Ba2SbTaO6 (P4/mmm), at 8 GPa; PBE; atomic volume 15 Å³ per atom
ordered Sn$_{0.75}$Ge$_{0.25}$O$_{2}$ (Immm, no. 71); PBEsol; atomic volume 12 Å³ per atom
LaCo2Ge2 (I4/mmm); PBE; atomic volume 17 Å³ per atom
lead zirconium tin oxide (Pb$_{2}$ZrSnO$_{6}$) (Pmm2, no. 25); PBEsol; atomic volume 14 Å³ per atom
ordered Ge$_{0.5}$Si$_{0.5}$O$_{2}$ (Cmmm, no. 65), +1% biaxial strain parallel to (100); RPBE; atomic volume 9 Å³ per atom
intermetallic Zr$_{2}$Ga (I4/mcm, no. 140); PBEsol; atomic volume 20 Å³ per atom; vs observed: volume = 20.39 Å³/atom (diffraction)
lutetium nickel germanide (Lu$_{2}$Ni$_{3}$Ge$_{5}$) (Ibam, no. 72); PBE; atomic volume 16 Å³ per atom
β-silicon nitride, at 6 GPa; PBEsol; atomic volume 10 Å³ per atom; vs observed: Si3N4 (P63/m) at ambient pressure: volume = 10.39 Å³/atom (200 K, diffraction)
Pt2Ru3 (I4/mmm), +0.8% biaxial strain in the (001) plane; SevenNet-l3i5 (machine-learned potential); atomic volume 15 Å³ per atom
galena (lead sulphide); LDA; atomic volume 25 Å³ per atom; vs observed: volume = 25.98 Å³/atom (200 K, diffraction)
potassium aluminum telluride (KAlTe$_{2}$) (P3m1, no. 156); BLYP; atomic volume 43 Å³ per atom
In$_{4}$TeSe$_{2}$S (Fmm2, no. 42), -2% biaxial strain parallel to (001); PET-OMAD-S (machine-learned potential); atomic volume 26 Å³ per atom